DFT results

According to HSE, L10 PtNi has a volume of 13.6 Å³/atom.

According to LDA, half-Heusler LuNiSb (space group F-43m) has a volume of 19.0 Å³/atom. When LuNiSb (F-43m) is measured, the volume is 20.04 Å³/atom (diffraction).